Computed values

Q: What does DFT-PBEsol give for lanthanum orthoferrite (Imma)?
A: The average DOS within approximately ±0.2 eV of the Fermi level is 0.540 states/eV per atom, the spin polarisation of the electronic states near the Fermi level is -64.48 % and the max. atomic spin moment ms is 2.453 μB.
In the lab, LaFeO3 (Pnma) shows an ordered moment of 4.4 μB (for Fe, 110 K, neutron powder diffraction).

Task: estimate the PBEsol+SOC result for Fe₃Al₂Ge (P3̄m1) (at the lattice parameters of Fe₃Al₂Si).
Answer: average DOS within approximately ±0.2 eV of the Fermi level 0.902 states/eV per atom, max. atomic spin moment ms 0.364 μB and maximum magnitude of the site-projected orbital moment 0.019 μB

Q: What does DFT (r2SCAN) give for PtPd₃Ni₂Si₃ (Amm2) (+1.5% (001) biaxial strain, out-of-plane dimension fixed)?
A: The average DOS within approximately ±0.2 eV of the Fermi level is 0.241 states/eV per atom, the E_strain is 7.355 meV atom⁻¹ and the mean biaxial stress (tension positive) is 5.863 GPa.

Q: What does optB88-vdW give for CaMgSn₂Al (I4̄m2)?
A: The average DOS within approximately ±0.2 eV of the Fermi level is 0.335 states/eV per atom.